{"formula": "LaGa2", "sg": "P6/mmm, No. 191", "xc": "MACE-MPA-0 (machine-learned potential)", "cell volume per atom [Å³ per atom]": 24, "measured": "volume 23.71 Å³/atom (diffraction)"}
{"formula": "Sb2S3", "sg": "R-3m, No. 166", "xc": "DFT-LDA", "cell volume per atom [Å³ per atom]": 23, "measured": "Sb2S3 (Pnma): volume 24.16 Å³/atom (diffraction)"}